{"compound": "Ba3CaMg", "space_group": "Cmcm, No. 63", "system": "(001) face, 9.3 Å thick layer", "method": "r2SCAN+SOC", "work function [eV]": 2.50}
{"compound": "CsSr2O6I", "space_group": "R3, No. 146", "method": "GGA-PBEsol", "bulk modulus [GPa]": 62}
{"compound": "ScTiTaO6", "space_group": "P42nm", "system": "(100) surface, 4.7 Å film", "method": "LDA+U", "electron affinity [eV]": 4.45}
{"compound": "Heusler MgNi2In", "system": "(110) face, 8.6 Å thick layer", "method": "r2SCAN meta-GGA", "density of states within about 0.2 eV of the Fermi level [states/eV per atom]": 0.483}
{"compound": "MgLaSc2Pd4", "space_group": "R-3m, No. 166", "system": "Hf substituting for Sc (HfSc), 1 out of 8", "method": "PET-OMAD-S (machine-learned potential)", "substitution energy [eV]": 0.47}
{"compound": "Hf2SnSe5Te", "space_group": "Cm", "system": "sheet, 2 layers", "method": "HSE06+D3", "cleavage energy [J/m2]": 0.23}
{"compound": "Sr2GeTe4", "space_group": "Ama2, No. 40", "system": "I substituting for Te (ITe) (site 3 of 3), 1 out of 16", "method": "vdW-DF3-opt2", "calculated widest gap near the Fermi level [eV]": 0.403, "calculated gap between filled and empty levels [eV]": 0.000}
{"compound": "CoAg", "space_group": "P-3m1, No. 164", "system": "(10-10) face, 4.7 Å thick layer", "method": "HSE06 hybrid DFT", "density of states within about 0.2 eV of the Fermi level [states/eV per atom]": 0.266, "spin polarisation near the Fermi level [%]": -8.86, "largest spin moment on one atom [μB]": 2.205}
{"compound": "Si55PC8", "space_group": "Cm, No. 8", "method": "HSE06 hybrid DFT", "density of states within about 0.4 eV of the Fermi level [states/eV per atom]": 0.085}
{"compound": "Cu2O", "space_group": "Pn-3m, No. 224", "method": "r2SCAN meta-GGA", "lattice constant a [Å]": 4.246, "observed": "a = 4.269 Å (295 K, synchrotron X-ray diffraction)"}
{"compound": "CaIn2TeS3", "space_group": "C2, No. 5", "method": "GGA-PBEsol", "hole mass (harmonic mean over directions) [m_e]": 0.906}
{"compound": "ZrSnPt3Se10", "space_group": "P3m1, No. 156", "system": "neutral Se vacancy (VSe) (site 5 of 10), periodic cell with 45 atoms", "method": "rVV10", "density of states within about 0.4 eV of the Fermi level [states/eV per atom]": 0.251}
{"compound": "Ga2AsSb", "space_group": "P21, No. 4", "method": "HSE06 hybrid DFT", "calculated band gap [eV]": 0.00, "observed": "GaAs0.5Sb0.5 (alloy, F-43m): band gap 0.81 eV"}
{"compound": "LaZnSi", "space_group": "P63/mmc", "system": "neutral La vacancy, 24-atom cell", "method": "HSE06 hybrid DFT", "density of states within about 0.4 eV of the Fermi level [states/eV per atom]": 0.436}
{"compound": "ScFe4Ga", "space_group": "F-43m, No. 216", "method": "HSE06 hybrid DFT", "density of states within about 0.4 eV of the Fermi level [states/eV per atom]": 0.372, "spin polarisation near the Fermi level [%]": -15.89, "largest spin moment on one atom [μB]": 2.982}
{"compound": "MgPb3S3Se", "space_group": "Amm2, No. 38", "method": "HSE06 hybrid DFT", "volume [Å³/atom]": 25.2}